Computed values

monoclinic PS (C2/m, #12)
functional: rVV10
V/N: 23 Å³ per atom
measured: PS (C2/c): volume 23.57 Å³/atom (diffraction)